DFT results

GaAl₂F₉ [Cmmm], Cl at the F position (site 4 of 4), substitution level 1/18 / DFT (r2SCAN) (remark: doubtful) / lattice parameter c: 3.656 angstrom
fcc Ir [Fm-3m], (110) surface, 4.1 Å film / DFT (r2SCAN) / E_surf: 3.05 J/m^2
In2GaAlSe6 [Cm] / PBE+D3(BJ) / heat of formation: -0.55 eV/atom
Ti₃Ta₅C₄ [P3m1] / DFT (PBEsol) / average DOS within approximately ±0.4 eV of the Fermi level: 0.620 states/eV per atom
TiNbMo2 [Imm2] / DFT (PBE) (remark: doubtful: it includes the strain energy of another functional's geometry) / heat of formation: -0.11 eV/atom
hafnia, (001) slab, thickness t ≈ 8 Å / RPBE / E_vac − E_VBM: 5.04 eV
4H-Ge [P63/mmc], (10-10) surface, 3.5 Å film, hydrogen-capped / r2SCAN+D3(BJ) / CBM depth below vacuum: 3.09 eV
alpha-germanium selenide, 2D sheet, 4L / DFT (r2SCAN) / CBM depth below vacuum: 3.70 eV [measured: GeSe (Pnma): electron affinity = 4.27 eV (ionisation energy less the band gap)]
HfZrTiN₃ [P3m1], Bi at the Ti position, substitution level 1/4 / DFT (r2SCAN) / ΔE_sub: 8.34 eV
YAlSc2In2N6 [C2] / DFT (PBE) / mean interatomic distance between yttrium and its 6 nearest neighbouring atoms: 2.366 angstrom / mean interatomic distance between aluminum and its 6 nearest neighbouring atoms: 2.187 angstrom
wurtzite SiGe [P63mc], (10-10) surface, 6.8 Å film, hydrogen-capped / HSE06@PBE / theoretical lowest direct bandgap: 1.736 eV
MnFeTi₄O₈ [F-43m] / DFT (PBE) (remark: doubtful: it includes the strain energy of another functional's geometry) / energy of mixing ΔE_mix (reference states: MnTi₂O₄ and FeTi₂O₄, both in space group Fd-3m): -1.655 meV/atom
MgCu [P4mm], neutral Cu monovacancy (14-fold site), supercell size: 24 atoms / DFT (PBEsol) / mean outward relaxation of the nearest neighbours around the defect: -0.054 angstrom / greatest distance moved by any host atom: 0.201 angstrom
Ga₂AlP₃ [P3m1], (11-20) slab, 7.7 Å thick film / DFT-LDA / CBM depth below vacuum: 4.52 eV
PbCaO₂ [Pmma], (100) slab, 7.4 Å thick film / RPBE+D3 (remark: doubtful: it includes the strain energy of another functional's geometry) / E_surf: 0.53 J/m^2
CrPtTe₄ [P-3m1], (10-10) slab, 3.4 Å thick film / DFT (PBEsol) / E_vac − E_VBM: 4.88 eV
CdZnIn₄O₈ [F-43m], N at the O position (next to 3 In and 1 Zn), x_N = 6.25% / DFT (r2SCAN) / a-axis length: 9.102 angstrom / average of the 4 shortest interatomic distances from the doping site: 2.185 angstrom / relative change in volume per atom: 0.347 %
KCaCO₃F [P-6m2] / WC / theoretical bandgap: 4.53 eV
pyrite-type osmium diselenide, (001) slab, 8.9 Å thick film / DFT (PBE) / CBM depth below vacuum: 4.45 eV
InAlN₂ [P3m1], neutral In monovacancy, 36-atom supercell, elemental reference states / BLYP (remark: doubtful: it includes the strain energy of another functional's geometry) / defect formation enthalpy ΔHf: 4.41 eV
Hf₄CN₃ [Pm-3m], neutral antisite N on the C sublattice, supercell size: 32 atoms / DFT (r2SCAN) / mean outward relaxation of the nearest neighbours around the defect: 0.028 angstrom / greatest distance moved by any host atom: 0.028 angstrom
antimony arsenide [R3m], (11-20) slab, 6.1 Å thick film / AM05 / CBM depth below vacuum: 4.34 eV
GaAl₅N₆ [P3m1], neutral Al monovacancy (site 1 of 5), 48-atom supercell, elemental reference states / MACE-MPA-0 (machine-learned potential) / defect formation enthalpy ΔHf: 8.48 eV
Mg4S3Te [P3m1], Cl substituting for S (site 3 of 3), 16.7% Cl / PBE+D3(BJ) (remark: doubtful) / total spin moment ms of the cell: 0.224 Bohr magnetons / largest atomic spin magnetic moment: 0.030 Bohr magnetons
Sc₄AlGa₃O₁₂ [R3] / SevenNet-l3i5 (machine-learned potential) / modulus of rigidity (Hill average): 79.64 GPa / Hill Young's modulus EH: 208.9 GPa / highest Γ-point phonon frequency of the simulation cell: 677.2 cm-1
RuCoSi2, (100) film, about 9 Å thick, with Pd for the outermost Ru / DFT (PBE) / average DOS within approximately ±0.2 eV of the Fermi level: 0.627 states/eV per atom / electron spin polarization in an energy window around EF: 2.93 % / largest atomic spin magnetic moment: 0.487 Bohr magnetons
GeSi3 [P3m1], (11-20) surface, 15.6 Å film, hydrogen-capped / DFT (PBE) / surface energy referenced to the bulk and molecular H₂: 0.175 J/m^2
theta-aluminum oxide [C2/m] / HSE06+D3(BJ) / theoretical widest gap in the density of states around EF: 6.273 eV / theoretical HOMO-LUMO gap: 6.273 eV [measured: band gap = 7.4 eV (θ)]
CsCl-type MnRh, (110) slab, 10.6 Å thick film / SevenNet-0 (machine-learned potential) / E_surf: 1.53 J/m^2
PdSe2 [Pa-3], (100) surface, 6.2 Å film / DFT-LDA / workfunction: 5.26 eV [measured: PdSe2 (puckered pentagonal layered, Pbca): work function = 4.88 eV (film, 20 layers, Kelvin probe force microscopy)]
L12 Pt₃Ga / revTPSS / average DOS within approximately ±0.4 eV of the Fermi level: 0.597 states/eV per atom
WSSe [P3m1], As at the S position (site 1 of 4), substitution level 1/16 / rev-vdW-DF2 (remark: doubtful: it includes the strain energy of another functional's geometry) / ΔE_sub: 2.13 eV